Calculated properties

Within DFT-r2SCAN, tetragonal B4Ir4La (P42/n) is found to have a formation energy of -0.64 eV atom⁻¹.

Within DFT-r2SCAN, MoPt2Si3 (Pmc21) is found to have a formation energy of -0.65 eV atom⁻¹.

Within DFT-r2SCAN, cubic HfNi4Tm (F-43m) is found to have a formation energy of -0.43 eV atom⁻¹.

Within DFT-r2SCAN, tetragonal FKNb4O5 (P4/mmm) is found to have a formation energy of -2.55 eV atom⁻¹.

Within r2SCAN+rVV10, sulvanite (Cu3S4V) is found to have a formation energy of -0.70 eV atom⁻¹.

hexagonal GeMn3 (P63/mmc) was studied in DFT-PBE, where its formation energy equals -0.07 eV atom⁻¹.

Within DFT-r2SCAN, CaAg2GeS4 (Pmn21) is found to have a formation energy of -0.81 eV atom⁻¹.

Within DFT-HSE06, tetragonal Au2F8Pb (I4/m) is found to have a formation energy of -1.46 eV atom⁻¹.

orthorhombic BrCl4Ta (Pmmn) was studied in r2SCAN+rVV10, where its formation energy equals -1.48 eV atom⁻¹.

Within DFT-r2SCAN, Ta3Re3BeSi2 (P-62m) is found to have a formation energy of -0.61 eV atom⁻¹.

Within DFT-PBE, cubic Be2IrTi (Fm-3m) is found to have a formation energy of -0.55 eV atom⁻¹.

ScCoSi (P-62m) was studied in DFT-r2SCAN, where its formation energy equals -0.70 eV atom⁻¹.

Within r2SCAN+D4, orthorhombic Br2FSb (Pnma) is found to have a formation energy of -1.26 eV atom⁻¹.

tetragonal Cd2GaLiS4 (I-4) was studied in r2SCANh, where its formation energy equals -1.03 eV atom⁻¹.

K2MnCl6 (Fm-3m) was studied in r2SCAN+U, where its formation energy equals -1.62 eV atom⁻¹.

Within DFT-r2SCAN, tetragonal Ba2HfO6Sn (P4/mmm) is found to have a formation energy of -3.07 eV atom⁻¹.

orthorhombic CuFeLaO5Sr (Pmmm) was studied in r2SCAN+U, where its formation energy equals -2.44 eV atom⁻¹.

Within r2SCAN+rVV10, monoclinic AgCsHgO2 (C2/c) (treated as non-magnetic) is found to have a formation energy of -0.78 eV atom⁻¹.

orthorhombic As3PbRh4 (Imm2) was studied in DFT-r2SCAN, where its formation energy equals -0.46 eV atom⁻¹.

tetragonal CuN2P (I-42d) was studied in DFT-HSE06, where its formation energy equals -0.26 eV atom⁻¹.

Within DFT-PBE, cubic CsF3Sn (P213) is found to have a formation energy of -2.49 eV atom⁻¹.

Within DFT-HSE06, Cs3NaMo2O8 (P-3m1) is found to have a formation energy of -2.10 eV atom⁻¹. Measurements on Cs3NaMo2O8 (P-3m1) find a formation enthalpy of -3000 kJ/mol for Cs3NaMo2O8 (glaserite type, powder, 298.15 K, solution calorimetry in 2 M HNO3).

Within r2SCAN+rVV10, orthorhombic Br6Ca2Sr (Pbcn) is found to have a formation energy of -2.32 eV atom⁻¹.

Within r2SCAN+U+rVV10, rhombohedral B2CoF2O3 (R32) is found to have a formation energy of -2.36 eV atom⁻¹.